Calculated properties

formula, symmetry, case, theory, remark, result, measured
PtPd3Si4, Amm2, -, GGA-PBEsol, -, mass density 9.248 g/cc; mean nearest-neighbour (NN) spacing 2.445 Å; a-axis lattice constant 3.348 Å; unit cell dimension b 6.770 Å; lattice parameter c 9.927 Å; Pd-site bond distance averaged over the first neighbor shell 2.686 Å, -
MoW3, P2/m, same cell size and shape as TaW3, r²SCAN+rVV10, -, DOS within ~0.2 eV of EF 0.426 states/eV per atom; mean Fermi speed 7.903 10⁵ m/s, -
GaAl7P8, R3m, -, GGA-PBEsol, -, cell volume per atom 20.4 Å3/atom, -
Ca2AlTaO6, I4/m, at 8 GPa, LDA, doubtful, direction-averaged hole mass mh (harmonic mean) 1.978 m_0, -
Ru2B3, P6_3/mmc, -, LDA, doubtful: it includes the strain energy of another functional's geometry, enthalpy of formation -0.33 eV/atom, -
α-gallium(III) arsenate, -, under biaxial strain of -3% in the (11-20) plane, LDA, -, direction-averaged hole mass mh (harmonic mean) 4.980 m_0, -
B2 CuZn, -, -, r²SCAN, -, DOS within ~0.2 eV of EF 0.234 states/eV per atom; mean Fermi speed 14.10 10⁵ m/s, -
CdHg4S5, R3m, -, PET-MAD-S 1.6+D3(BJ) (machine-learned potential), without LO-TO splitting, highest Γ-point phonon frequency 288 cm^-1, -
K2TlScBr6, Fm-3m, at 4 GPa, HSE, -, calculated minimum direct band gap 3.111 eV, -
LiAgCO3, P1, "ordering with P1 symmetry, 50% of pairs unlike", PBEsol+D3, doubtful: it relaxed to a cell whose proportions differ from the given one's by over 8%, enthalpy of formation -1.33 eV/atom, -
Cd2SnGeO6, R3, same cell size and shape as Zn2SnGeO6, GGA-PBE, -, calculated minimum direct band gap 1.829 eV, -
NiGaSn, I4mm, -, PET-OMat-S (machine-learned potential), -, second-order elastic constant C11 71.89 GPa; second-order elastic constant C12 58.40 GPa; second-order elastic constant C13 28.04 GPa; second-order elastic constant C33 53.76 GPa; second-order elastic constant C44 -136.1 GPa, -
SbFeO2F2, C2/c, at 8 GPa, GGA-PBEsol, doubtful: the result may have an error that comes from the set-up or the analysis, largest single-site spin moment (m_max) 3.641 μB, -
Pt3PdGeSi3, Pm, -1.2% axial strain in the [010] direction, GGA-PBEsol, -, a-axis lattice constant 5.641 Å; unit cell dimension b 3.549 Å; lattice parameter c 6.046 Å; mass density 11.64 g/cc; mean nearest-neighbour (NN) spacing 2.444 Å; shortest Pt–X distance (X in the first shell) 2.421 Å, -
cubic Laves phase ZrMo2, -, -, GGA-PBEsol, -, cell volume per atom 17.8 Å3/atom, volume 17.92 Å³/atom (diffraction)
anti-CdI2-type disilver oxide, -, -, GGA-PBE, -, density of states at the Fermi level 0.695 states/eV per atom; mean Fermi speed 3.532 10⁵ m/s; VRH shear modulus G 22.01 GPa; modulus of elasticity (Hill average) 61.31 GPa; second-order elastic constant C11 113.6 GPa; second-order elastic constant C12 65.43 GPa, -